Calculated properties

Crystal & Symmetry & measured & Method & Volume [Å³/atom] \\
\hline
Hg$_{2}$Cl & I4/mmm & - & r²SCAN+D3 & 27.1 \\
CaAu$_{2}$O$_{4}$ & I4$_{1}$/a & volume 12.86 Å³/atom (diffraction) & r2SCAN meta-GGA & 13.0 \\